Compound & Space group & Case & Theory & Remark & Result & experimental value \\
\hline
monoclinic Ti5S4Se6 & Cm & Cm ordered phase, 50% dissimilar pairs & TM & - & D(E) averaged from about 0.4 eV below to about 0.4 eV above EF 0.298 states/eV per atom & - \\
tetragonal Ti2MnCdC & I4/mmm & lattice fixed to that of Sc2MnCdC & PBEsol+SOC & - & D(E) averaged from about 0.4 eV below to about 0.4 eV above EF 1.096 states/eV per atom; maximum site-projected spin moment 2.642 μ_B; maximum absolute local orbital moment 0.013 μ_B & - \\
tetragonal UPd2Si2 & I4/mmm & ε_biax = +2.4% in the (001) plane & MS1 & - & D(E) averaged from about 0.4 eV below to about 0.4 eV above EF 1.496 states/eV per atom; maximum site-projected spin moment 2.127 μ_B; strain energy Es 11.16 meV per atom; mean biaxial stress (tension positive) 3.750 GPa & UPd2Si2 (I4/mmm): ordered moment 2.2 μB (for U, give or take 0.1, at 5 K, by neutron diffraction, on a single crystal) \\
orthorhombic Cu3AsS3Se & Amm2 & - & vdW-DF2 & - & D(E) averaged from about 0.4 eV below to about 0.4 eV above EF 0.272 states/eV per atom & - \\
trigonal SnSi9C2 & P3m1 & - & HSE06 hybrid DFT & - & D(E) averaged from about 0.4 eV below to about 0.4 eV above EF 0.080 states/eV per atom & - \\
hexagonal La5ZnPb3 & P6_3/mcm & - & r2SCAN meta-GGA & - & D(E) averaged from about 0.4 eV below to about 0.4 eV above EF 1.021 states/eV per atom & - \\
tetragonal Sr2NiO2Br2 & I4/mmm & spin-restricted & DFT-LDA & - & D(E) averaged from about 0.4 eV below to about 0.4 eV above EF 0.705 states/eV per atom & - \\
C26H12Br4FeO2S12 & C2/c & -1% biaxial strain in the (001) plane & rVV10 & - & D(E) averaged from about 0.4 eV below to about 0.4 eV above EF 0.115 states/eV per atom; spin polarization ratio near the Fermi energy -40.70 %; maximum site-projected spin moment 3.636 μ_B; strain energy Es 0.216 meV per atom; mean biaxial stress (tension positive) -0.213 GPa & - \\
orthorhombic TiVO4 & Pmc2_1 & - & DFT (PBEsol) & - & D(E) averaged from about 0.4 eV below to about 0.4 eV above EF 0.424 states/eV per atom; spin polarization ratio near the Fermi energy 76.99 %; maximum site-projected spin moment 0.766 μ_B & - \\
Cu3Ta13 & Amm2 & on the lattice of Cu3Mo13 & rev-vdW-DF2 & - & D(E) averaged from about 0.4 eV below to about 0.4 eV above EF 0.777 states/eV per atom & - \\
tetragonal IrGa4Al & I4/mcm & - & N12 & - & D(E) averaged from about 0.4 eV below to about 0.4 eV above EF 0.368 states/eV per atom & - \\
TaCuTe5 & Cmcm & - & BEEF-vdW & doubtful & D(E) averaged from about 0.4 eV below to about 0.4 eV above EF 0.431 states/eV per atom & - \\
monoclinic Zr5VC6 & C2/m & - & DFT (PBEsol) & - & D(E) averaged from about 0.4 eV below to about 0.4 eV above EF 0.283 states/eV per atom & - \\
orthorhombic Mg4La4BiSb3O2 & Amm2 & - & optPBE-vdW & - & D(E) averaged from about 0.4 eV below to about 0.4 eV above EF 0.486 states/eV per atom & - \\
orthorhombic MnFe8Pd3 & Pmmm & - & DFT-LDA & - & D(E) averaged from about 0.4 eV below to about 0.4 eV above EF 1.112 states/eV per atom; spin polarization ratio near the Fermi energy -34.17 %; maximum site-projected spin moment 3.182 μ_B & - \\
WTa2Al8 & C2/m & -1% uniaxial strain along [001] & OFR2 & - & D(E) averaged from about 0.4 eV below to about 0.4 eV above EF 0.382 states/eV per atom & - \\
tetragonal NbMoO5 & P4/n & lattice fixed to that of VMoO5 & DFT-LDA & - & D(E) averaged from about 0.4 eV below to about 0.4 eV above EF 0.361 states/eV per atom & - \\
tetragonal Mg4Sc6HfZr & I4/mmm & ε_biax = +1% in the (001) plane & rev-vdW-DF2 & - & D(E) averaged from about 0.4 eV below to about 0.4 eV above EF 1.119 states/eV per atom & - \\
orthorhombic VW3S4Se4 & Imm2 & - & rVV10 & - & D(E) averaged from about 0.4 eV below to about 0.4 eV above EF 0.326 states/eV per atom & - \\
CoAu2SnIn & P3m1 & spins ferromagnetic & DFT-LDA & - & D(E) averaged from about 0.4 eV below to about 0.4 eV above EF 0.700 states/eV per atom; spin polarization ratio near the Fermi energy -36.90 %; maximum site-projected spin moment 0.690 μ_B & - \\
orthorhombic Nb3WPt8 & Immm & - & DFT (PBEsol) & - & D(E) averaged from about 0.4 eV below to about 0.4 eV above EF 0.508 states/eV per atom & - \\
monoclinic HfScCu2Si2 & P2_1/m & ε_biax = -2.4% in the (100) plane & DFT (PBEsol) & - & D(E) averaged from about 0.4 eV below to about 0.4 eV above EF 0.451 states/eV per atom; strain energy Es 17.29 meV per atom; mean biaxial stress (tension positive) -7.832 GPa & - \\
BaSrCdLaTe4 & P2/m & - & HSE06 hybrid DFT & doubtful: the average over energy may be far from the value at the Fermi level itself, and can even change the other way & D(E) averaged from about 0.4 eV below to about 0.4 eV above EF 0.400 states/eV per atom & - \\
trigonal NbMoSi2C4 & P3m1 & P3m1 ordered phase, 40% dissimilar pairs & r2SCAN+rVV10 & - & D(E) averaged from about 0.4 eV below to about 0.4 eV above EF 0.438 states/eV per atom & - \\
tetragonal MnSnGe & I4mm & magnetic moments in a 90° spiral & DFT-LDA & - & D(E) averaged from about 0.4 eV below to about 0.4 eV above EF 0.799 states/eV per atom; maximum site-projected spin moment 1.175 μ_B & - \\
trigonal HfTi4S10 & P-3m1 & ε_biax = -1.5% in the (0001) plane & rev-vdW-DF2 & - & D(E) averaged from about 0.4 eV below to about 0.4 eV above EF 0.221 states/eV per atom; strain energy Es 4.561 meV per atom; mean biaxial stress (tension positive) -2.450 GPa & - \\
tetragonal LaMn12 & I4/mmm & - & HSE06 hybrid DFT & - & D(E) averaged from about 0.4 eV below to about 0.4 eV above EF 0.639 states/eV per atom; spin polarization ratio near the Fermi energy -55.90 %; maximum site-projected spin moment 4.154 μ_B & - \\
simple cubic Si & - & initial space group R-3m & r2SCAN+rVV10 & - & D(E) averaged from about 0.4 eV below to about 0.4 eV above EF 0.417 states/eV per atom; energy relative to the Pm-3m phase 2.44 meV per atom & - \\
tetragonal CrPt9Cu2 & P4/mmm & - & MS1 & - & D(E) averaged from about 0.4 eV below to about 0.4 eV above EF 0.879 states/eV per atom; spin polarization ratio near the Fermi energy 7.49 %; maximum site-projected spin moment 2.632 μ_B & - \\
orthorhombic Co6Fe3Al2In & Immm & - & HSE06 hybrid DFT & - & D(E) averaged from about 0.4 eV below to about 0.4 eV above EF 0.329 states/eV per atom; spin polarization ratio near the Fermi energy -25.32 %; maximum site-projected spin moment 3.212 μ_B & - \\
monoclinic Nb4Pd4Si3Ge & Pm & -3.6% strain along the [010] axis, no transverse cell relaxation & DFT (PBEsol) & - & D(E) averaged from about 0.4 eV below to about 0.4 eV above EF 0.545 states/eV per atom; strain energy Es 18.19 meV per atom; uniaxial tensile stress (negative in compression) -11.05 GPa & - \\
Nb2Mo2S7Se & P3m1 & - & DFT-LDA & - & D(E) averaged from about 0.4 eV below to about 0.4 eV above EF 0.372 states/eV per atom & - \\